HfMn₄As₂ [P4₂/mnm], (001) slab, 9.4 Å thin film by HSE06 hybrid DFT → net spin moment 1.95 μB/atom
GdPtSi [I4₁md], (110) slab, 5.8 Å thin film by r2SCAN meta-GGA → net spin moment 2.43 μB/atom
HfZr₂Cr₂N₅ [C2/m], (010) slab, 8.9 Å thin film by HSE06 hybrid DFT → net spin moment 0.58 μB/atom
In₂TiFCl₄ [P4/mmm] by mBEEF → net spin moment 0.12 μB/atom
La₂MnRh₄B₄ [C2/m] by DFT (PBEsol) → net spin moment 0.11 μB/atom
Nb2CrFe2Ru [C2/m] by DFT (PBEsol) → net spin moment 0.17 μB/atom
Rh₂CoSb [I4/mmm] by DFT-LDA → net spin moment 0.50 μB/atom; vs experimental value: saturation moment per atom 0.65 μB (tetragonal D0_22 Heusler, single crystal, 2 K, magnetometry)
Ni₈Sb [I4/mmm], (001) slab, 5.4 Å thin film by HSE06 hybrid DFT (remark: doubtful: the cells may be in different spin or electronic states, so their differences needn't come from the stated change) → net spin moment 0.79 μB/atom
TaW2ReSe8 [Pmm2] by HSE06+D3(BJ) → net spin moment 0.03 μB/atom
FrCrSe2 [R-3m] by HISS → net spin moment 0.75 μB/atom
Co₅Pd [P3̄m1], (101̄0) slab, 13.1 Å thin film by HSE06 hybrid DFT (remark: doubtful: the cells may be in different spin or electronic states, so their differences needn't come from the stated change) → net spin moment 1.71 μB/atom
CoNi₃Cu₂ [P3m1], (112̄0) slab, 4.9 Å thin film by HISS → net spin moment 0.83 μB/atom
TbRu2P2 [I4/mmm], (100) surface, 6.0 Å film by r2SCAN meta-GGA → net spin moment 1.23 μB/atom
Sc₅Co₄Sn [P4/mmm] by N12 (remark: doubtful) → net spin moment 0.03 μB/atom
CeCoSb₂ [P4/nmm] by TASK (remark: doubtful) → net spin moment 0.17 μB/atom
CeTeCl, (001)-cut slab, around 8 angstroms thick, outermost tellurium swapped out for sulfur by DFT (PBEsol) → net spin moment 0.33 μB/atom